Simulation summary

Q: What does LDA give for Ti₄C₃N [No. 221]?
A: The energy of formation is -1.3 eV/atom.

Q: What does PBEsol+D3(BJ) give for Na₂Li [No. 140]?
A: The energy of formation is 0.1 eV/atom.

Task: estimate the rev-vdW-DF2 result for Pb₂CdS₂Se [No. 164].
Answer: energy of formation -0.6 eV/atom

Task: estimate the PET-MAD-S 1.6 (machine-learned potential) result for TaNb₂CN₂ [No. 156].
Answer: energy of formation -1.1 eV/atom

Task: estimate the MACE-MPA-0 (machine-learned potential) result for Ag₂BC₂ [No. 139] (remark: doubtful: it relaxed to a cell whose proportions differ from the given one's by over 8%).
Answer: energy of formation 1.1 eV/atom

Task: estimate the LDA result for TaZr₂C₂N [No. 156].
Answer: energy of formation -1.2 eV/atom

Q: What does PET-OMat-S (machine-learned potential) give for ZrTaC₂ [No. 187]?
A: The energy of formation is -0.7 eV/atom.

Q: What does LAK give for half-Heusler TiPtSn?
A: The energy of formation is -0.9 eV/atom.

Q: What does SevenNet-l3i5 (machine-learned potential) give for ZrPtGe [No. 216]?
A: The energy of formation is -1.0 eV/atom.

Q: What does vdW-DF-C09 give for Ti2VCN2 [I4/mmm] (remark: doubtful: it includes the strain energy of another functional's geometry)?
A: The energy of formation is -1.7 eV/atom.

Q: What does PBEsol give for ordered Mg₀.₂₅Zn₀.₇₅Te [No. 121]?
A: The energy of formation is -0.5 eV/atom.

Task: estimate the PBE result for ZrTi₂NbN₄ [No. 99].
Answer: energy of formation -1.5 eV/atom

Q: What does LDA give for MoCu [P4/nmm]?
A: The energy of formation is 0.3 eV/atom.

Task: estimate the PET-OMat-S (machine-learned potential) result for Mg₃InC [No. 221].
Answer: energy of formation 0.1 eV/atom

Task: estimate the PBEsol result for TiWMoAl [No. 216].
Answer: energy of formation -0.1 eV/atom

Q: What does LDA give for TiWMoAl₅ [No. 123] (remark: doubtful: it includes the strain energy of another functional's geometry)?
A: The energy of formation is -0.2 eV/atom.

Q: What does PBE give for Ti₂CIn MAX phase (remark: doubtful: it includes the strain energy of another functional's geometry)?
A: The energy of formation is -0.7 eV/atom.

Task: estimate the r2SCAN result for Hf2Pd [I4/mmm].
Answer: energy of formation -0.5 eV/atom

Q: What does PET-OMat-S (machine-learned potential) give for B₂NP [No. 156]?
A: The energy of formation is -0.3 eV/atom.

Q: What does PBEsol give for ordered In₀.₅Ga₀.₅O [No. 166]?
A: The energy of formation is -1.5 eV/atom.

Q: What does PBEsol give for ZrTa₂C₃ [No. 164]?
A: The energy of formation is -0.8 eV/atom.

When Ca2ZnN2 (I4/mmm) is measured, the formation enthalpy is -378.9 kJ/mol (powder, high-temperature oxide melt drop solution calorimetry).
Task: estimate the PBEsol+D3 result for Ca2ZnN2 [I4/mmm].
Answer: energy of formation -1.1 eV/atom

Q: What does revPBE give for AgCuSn [No. 216]?
A: The energy of formation is 0.1 eV/atom.

Experimentally, ScAu4 (I4/m) has a formation enthalpy of -286.5 kJ/mol (high-temperature direct synthesis calorimetry).
Task: estimate the LDA result for ScAu4 [I4/m].
Answer: energy of formation -0.6 eV/atom

When NaNO3 (R-3c) is measured, the formation enthalpy is -467.9 kJ/mol (298 K).
Q: What does PBEsol give for nitratine (NaNO3) [R-3c]?
A: The energy of formation is -1.1 eV/atom.

Task: estimate the MACE-MPA-0 (machine-learned potential) result for ZrNbC₂ [No. 129] (2/2 superlattice).
Answer: energy of formation -0.7 eV/atom

Task: estimate the r2SCAN result for InAl₂NAs₂ [No. 119].
Answer: energy of formation -0.5 eV/atom

Task: estimate the SevenNet-l3i5 (machine-learned potential) result for HfTaCN [P3m1].
Answer: energy of formation -1.1 eV/atom

Task: estimate the PBEsol result for D022 TaGa₃.
Answer: energy of formation -0.2 eV/atom

Task: estimate the PBE result for MgHgSeTe [No. 160].
Answer: energy of formation -0.6 eV/atom

Q: What does PET-OMAD-S (machine-learned potential) give for CdSnSeTe [No. 156]?
A: The energy of formation is -0.3 eV/atom.

Q: What does PBE give for InPd₂Sb [No. 187]?
A: The energy of formation is -0.4 eV/atom.